{"formula": "spinel CdAl2O4", "sg": "Fd-3m", "xc": "DFT (r2SCAN)", "remark": "doubtful: it includes the strain energy of another functional's geometry", "formation energy [eV per atom]": -2.73, "lab value": "formation enthalpy -1917 kJ/mol, or -2.838 eV/atom (298 K, Kubaschewski's thermochemical tables)"}
{"formula": "BaAl4", "sg": "I4/mmm", "case": "pressurized to 6 GPa", "xc": "PBE+SOC", "calculated band gap [eV]": 0.00}
{"formula": "SnSSe", "sg": "P6_3mc", "case": "+1.5% (0001) biaxial strain, out-of-plane dimension fixed", "xc": "PBE+D3", "lowest optical phonon at the zone centre (negative if imaginary) [cm⁻¹]": 22.35}
{"formula": "W2Mo", "sg": "P-3m1", "case": "+1.5% (0001) biaxial strain, out-of-plane dimension fixed", "xc": "AM05", "density of states within about 0.2 eV of the Fermi level [states/eV per atom]": 0.500, "mean Fermi velocity [10⁵ m/s]": 7.693}
{"formula": "MgCuW2O8", "sg": "P2", "xc": "DFT (PBE)", "volume [Å³ per atom]": 11.3}
{"formula": "SrPbZr2O6", "sg": "I-42m", "xc": "DFT (PBE)", "calculated band gap [eV]": 3.39}
{"formula": "Pd5ZnSe", "sg": "P4/mmm", "xc": "DFT (PBEsol)", "remark": "without LO-TO splitting", "highest zone-center phonon [cm⁻¹]": 231}
{"formula": "PbHg2ZnTe4", "sg": "Pmm2", "xc": "hybrid DFT (HSE06)", "calculated smallest direct gap [eV]": 1.260}
{"formula": "zinc-blende ZnSe", "sg": "F-43m", "case": "+2.4% biaxial strain in the (001) plane", "xc": "DFT (PBEsol)", "calculated smallest direct gap [eV]": 1.036, "lab value": "unstrained ZnSe (F-43m): band gap 2.6 eV (300 K)"}
{"formula": "Pb3Si3WO12", "sg": "R3", "xc": "DFT (PBEsol)", "density [g/cm³]": 5.767, "mean distance to the nearest neighbour [Å]": 1.782, "lattice constant a [Å]": 11.32, "lattice constant c [Å]": 8.425, "mean distance from the Si site to its 4 nearest neighbours [Å]": 1.644}
{"formula": "TiS2", "case": "sheet, on the lattice of VS2", "xc": "DFT (PBEsol)", "remark": "doubtful", "density of states within about 0.2 eV of the Fermi level [states/eV per atom]": 0.309}
{"formula": "Sr2H3I", "sg": "P-3m1", "case": "ε_[1-100] = +1%, uniaxial", "xc": "DFT (LDA)", "hole mass (harmonic mean over directions) [m_e]": 0.265, "energy relative to the unstrained cell [meV/atom]": 0.259, "uniaxial stress, positive in tension [GPa]": 0.592}
{"formula": "Sc2PbHfO6", "sg": "R-3", "case": "at 3 GPa", "xc": "DFT (PBEsol)", "electron effective mass [electron masses]": 0.79}
{"formula": "HfZr2O6", "sg": "P-3m1", "xc": "hybrid DFT (HSE06)", "calculated band gap [eV]": 5.06}
{"formula": "AgCuPdSn", "sg": "R3m", "case": "pressurized to 9 GPa", "xc": "DFT (r2SCAN)", "volume [Å³ per atom]": 15.3}
{"formula": "In2AlP3", "sg": "P3m1", "xc": "GFN1-xTB (tight binding)", "bulk modulus [GPa]": 68}